With HSE06+D3(BJ), we obtain for Ti2PtSe6 (space group C2/m) (at 1.5 GPa) an average volume per atom of 20.2 Å^3/atom.
With LDA, we obtain for TaMn2Ga (space group No. 123) (biaxially strained by +2.4% in the (001) plane) an average volume per atom of 13.0 Å^3/atom.
Calculations on Zr3AlS (space group No. 63) with HSE06 yield an average volume per atom of 19.9 Å^3/atom.
With PET-OMat-S (machine-learned potential), we obtain for ZrCr2Pd9 (space group No. 123) an average volume per atom of 15.4 Å^3/atom.
With PET-OMat-S+D3(BJ) (machine-learned potential), we obtain for Y2GaAlN4 (space group No. 12) an average volume per atom of 11.6 Å^3/atom.
Calculations on Ca2ScIn3O8 (space group No. 8) with MACE-MPA-0 (machine-learned potential) yield an average volume per atom of 12.9 Å^3/atom.
Calculations on TaAsP (space group No. 13) (+1.6% [010] uniaxial strain) with r2SCAN-L yield an average volume per atom of 17.3 Å^3/atom.
Calculations on Ti2Ru3Ni2Al3 (space group No. 99) with PBEsol yield an average volume per atom of 13.1 Å^3/atom.
With HSE06, we obtain for BaZnSb2 (space group P4/nmm) an average volume per atom of 30.3 Å^3/atom.
In experiments on Mo (Im-3m), the volume is 15.57 Å³/atom (diffraction). With EAM (force field), we obtain for Mo (space group Im-3m) an average volume per atom of 15.6 Å^3/atom.
With rVV10, we obtain for VTeS (space group No. 10) (FM) an average volume per atom of 21.9 Å^3/atom.
With rev-vdW-DF2, we obtain for SrAg2SeTe (space group No. 156) (biaxially strained by +3% in the (10-10) plane) an average volume per atom of 28.2 Å^3/atom.
Calculations on V5AuC2 (space group No. 71) with BEEF-vdW yield an average volume per atom of 11.9 Å^3/atom.
With PBEsol, we obtain for Fe6C3N2 (space group No. 166) an average volume per atom of 8.9 Å^3/atom.
When C6H2Cl2O4 (P21/c) at ambient pressure is measured, the volume is 12.31 Å³/atom (100 K, diffraction). With r2SCAN+D3(BJ), we obtain for C6H2Cl2O4 (space group P21/c) (at 3 GPa) an average volume per atom of 10.7 Å^3/atom.
With PET-MAD-S 1.6 (machine-learned potential), we obtain for Cd2BeS2Se (space group No. 44) an average volume per atom of 22.1 Å^3/atom.